Computed values

monoclinic sodium trifluoroberyllate (space group P2₁/c, monoclinic) (element: Be) was studied in PBEsol, harmonic, where its lowest optical phonon at Γ (negative if imaginary) by PBEsol equals 59 cm⁻¹, its highest phonon at Γ without the LO shift by PBEsol equals 963 cm⁻¹, its lowest phonon among the waves that double the cell (negative if imaginary) by PBEsol equals 40 cm⁻¹, its most imaginary phonon (negative, or 0 if there is none) by PBEsol equals 0 cm⁻¹, its top of the phonon spectrum by PBEsol equals 1055 cm⁻¹ and its mean phonon frequency by PBEsol equals 348 cm⁻¹.
Within PBEsol, harmonic, tetragonal NdPd₂Ag₅ (space group I4/mmm, tetragonal) is found to have a lowest optical phonon at Γ (negative if imaginary) by PBEsol of 41 cm⁻¹, a highest phonon at Γ without the LO shift by PBEsol of 176 cm⁻¹, a lowest phonon among the waves that double the cell (negative if imaginary) by PBEsol of 22 cm⁻¹, a most imaginary phonon (negative, or 0 if there is none) by PBEsol of 0 cm⁻¹, a top of the phonon spectrum by PBEsol of 184 cm⁻¹ and a mean phonon frequency by PBEsol of 115 cm⁻¹.
Zr2Cu6P5 (space group R-3m) was studied in PBEsol, harmonic, where its lowest optical phonon at Γ (negative if imaginary) by PBEsol equals 46 cm⁻¹, its highest phonon at Γ without the LO shift by PBEsol equals 346 cm⁻¹, its lowest phonon among the waves that double the cell (negative if imaginary) by PBEsol equals 28 cm⁻¹, its most imaginary phonon (negative, or 0 if there is none) by PBEsol equals 0 cm⁻¹, its top of the phonon spectrum by PBEsol equals 381 cm⁻¹ and its mean phonon frequency by PBEsol equals 212 cm⁻¹.
tetragonal La₂SnSe₄ (space group I4̄2d, tetragonal) (element: Sn) was studied in PBEsol, harmonic, where its lowest optical phonon at Γ (negative if imaginary) by PBEsol equals 22 cm⁻¹, its highest phonon at Γ without the LO shift by PBEsol equals 169 cm⁻¹, its lowest phonon among the waves that double the cell (negative if imaginary) by PBEsol equals 28 cm⁻¹, its most imaginary phonon (negative, or 0 if there is none) by PBEsol equals 0 cm⁻¹, its top of the phonon spectrum by PBEsol equals 195 cm⁻¹ and its mean phonon frequency by PBEsol equals 107 cm⁻¹.
Within PBEsol, harmonic, CaCu3Co4O12 (space group Im-3) (element: Cu) is found to have a lowest optical phonon at Γ (negative if imaginary) by PBEsol of 137 cm⁻¹, a highest phonon at Γ without the LO shift by PBEsol of 678 cm⁻¹, a lowest phonon among the waves that double the cell (negative if imaginary) by PBEsol of 108 cm⁻¹, a most imaginary phonon (negative, or 0 if there is none) by PBEsol of 0 cm⁻¹, a top of the phonon spectrum by PBEsol of 678 cm⁻¹ and a mean phonon frequency by PBEsol of 378 cm⁻¹.
Within PBEsol, harmonic, trigonal Ba₂Be₃O₅ (space group P321, trigonal) is found to have a lowest optical phonon at Γ (negative if imaginary) by PBEsol of 86 cm⁻¹, a highest phonon at Γ without the LO shift by PBEsol of 965 cm⁻¹, a lowest phonon among the waves that double the cell (negative if imaginary) by PBEsol of 50 cm⁻¹, a most imaginary phonon (negative, or 0 if there is none) by PBEsol of 0 cm⁻¹, a top of the phonon spectrum by PBEsol of 1040 cm⁻¹ and a mean phonon frequency by PBEsol of 438 cm⁻¹.
tetragonal Li₂SrAs₂ (space group I4/mmm, tetragonal) was studied in PBEsol, harmonic, where its lowest optical phonon at Γ (negative if imaginary) by PBEsol equals 72 cm⁻¹, its highest phonon at Γ without the LO shift by PBEsol equals 391 cm⁻¹, its lowest phonon among the waves that double the cell (negative if imaginary) by PBEsol equals 47 cm⁻¹, its most imaginary phonon (negative, or 0 if there is none) by PBEsol equals 0 cm⁻¹, its top of the phonon spectrum by PBEsol equals 402 cm⁻¹ and its mean phonon frequency by PBEsol equals 211 cm⁻¹.
Within PBEsol, harmonic, monoclinic lithium periodate (space group P2/c, monoclinic) is found to have a lowest optical phonon at Γ (negative if imaginary) by PBEsol of 115 cm⁻¹, a highest phonon at Γ without the LO shift by PBEsol of 823 cm⁻¹, a lowest phonon among the waves that double the cell (negative if imaginary) by PBEsol of 52 cm⁻¹, a most imaginary phonon (negative, or 0 if there is none) by PBEsol of 0 cm⁻¹, a top of the phonon spectrum by PBEsol of 848 cm⁻¹ and a mean phonon frequency by PBEsol of 380 cm⁻¹.
Within PBEsol, harmonic, rhombohedral Ca₂TiGeO₆ (space group R3̄, rhombohedral) is found to have a lowest optical phonon at Γ (negative if imaginary) by PBEsol of 21 cm⁻¹, a highest phonon at Γ without the LO shift by PBEsol of 812 cm⁻¹, a lowest phonon among the waves that double the cell (negative if imaginary) by PBEsol of 71 cm⁻¹, a most imaginary phonon (negative, or 0 if there is none) by PBEsol of 0 cm⁻¹, a top of the phonon spectrum by PBEsol of 812 cm⁻¹ and a mean phonon frequency by PBEsol of 346 cm⁻¹.
LiTlO2 (space group Pmc21) was studied in PBEsol, harmonic, where its lowest optical phonon at Γ (negative if imaginary) by PBEsol equals 35 cm⁻¹, its highest phonon at Γ without the LO shift by PBEsol equals 490 cm⁻¹, its lowest phonon among the waves that double the cell (negative if imaginary) by PBEsol equals 22 cm⁻¹, its most imaginary phonon (negative, or 0 if there is none) by PBEsol equals 0 cm⁻¹, its top of the phonon spectrum by PBEsol equals 559 cm⁻¹ and its mean phonon frequency by PBEsol equals 308 cm⁻¹.
K2NiH6 (space group Fm-3m) was studied in PBEsol, harmonic, where its lowest optical phonon at Γ (negative if imaginary) by PBEsol equals 120 cm⁻¹, its highest phonon at Γ without the LO shift by PBEsol equals 1958 cm⁻¹, its lowest phonon among the waves that double the cell (negative if imaginary) by PBEsol equals 61 cm⁻¹, its most imaginary phonon (negative, or 0 if there is none) by PBEsol equals 0 cm⁻¹, its top of the phonon spectrum by PBEsol equals 1961 cm⁻¹ and its mean phonon frequency by PBEsol equals 740 cm⁻¹.
Within PBEsol, harmonic, monoclinic RbLi₄Br₅ (space group P2₁, monoclinic) is found to have a lowest optical phonon at Γ (negative if imaginary) by PBEsol of 21 cm⁻¹, a highest phonon at Γ without the LO shift by PBEsol of 355 cm⁻¹, a lowest phonon among the waves that double the cell (negative if imaginary) by PBEsol of -9 cm⁻¹, a most imaginary phonon (negative, or 0 if there is none) by PBEsol of -9 cm⁻¹ and a top of the phonon spectrum by PBEsol of 366 cm⁻¹.
trigonal BaAg₄PbS₄ (space group P3̄m1, trigonal) (element: Ag) was studied in harmonic phonons (PBEsol, with r2SCAN's Born charges), where its lowest optical phonon at Γ (negative if imaginary) by PBEsol equals 22 cm⁻¹, its highest phonon at Γ without the LO shift by PBEsol equals 255 cm⁻¹, its lowest phonon among the waves that double the cell (negative if imaginary) by PBEsol equals 14 cm⁻¹, its most imaginary phonon (negative, or 0 if there is none) by PBEsol equals 0 cm⁻¹, its top of the phonon spectrum by PBEsol equals 264 cm⁻¹ and its mean phonon frequency by PBEsol equals 122 cm⁻¹.
rhombohedral La₂MgNiO₆ (space group R3̄, rhombohedral) (element: Ni) was studied in PBEsol, harmonic, where its lowest optical phonon at Γ (negative if imaginary) by PBEsol equals 65 cm⁻¹, its highest phonon at Γ without the LO shift by PBEsol equals 688 cm⁻¹, its lowest phonon among the waves that double the cell (negative if imaginary) by PBEsol equals 67 cm⁻¹, its most imaginary phonon (negative, or 0 if there is none) by PBEsol equals 0 cm⁻¹, its top of the phonon spectrum by PBEsol equals 699 cm⁻¹ and its mean phonon frequency by PBEsol equals 338 cm⁻¹.
Within PBEsol, harmonic, orthorhombic barium titanium sulfide (space group Cmc2₁, orthorhombic) (element: Ba) is found to have a lowest optical phonon at Γ (negative if imaginary) by PBEsol of -22 cm⁻¹, a highest phonon at Γ without the LO shift by PBEsol of 443 cm⁻¹, a lowest phonon among the waves that double the cell (negative if imaginary) by PBEsol of -9 cm⁻¹, a most imaginary phonon (negative, or 0 if there is none) by PBEsol of -22 cm⁻¹ and a top of the phonon spectrum by PBEsol of 443 cm⁻¹. When BaTiS3 (hexagonal room-temperature phase, P63cm) is measured, the highest zone-centre phonon is 385 cm⁻¹ (300 K, polarized Raman).
Within PBEsol, harmonic, trigonal TlAu₃S₂ (space group P3̄m1, trigonal) (element: Tl) is found to have a lowest optical phonon at Γ (negative if imaginary) by PBEsol of 13 cm⁻¹, a highest phonon at Γ without the LO shift by PBEsol of 345 cm⁻¹, a lowest phonon among the waves that double the cell (negative if imaginary) by PBEsol of -5 cm⁻¹ and a top of the phonon spectrum by PBEsol of 348 cm⁻¹.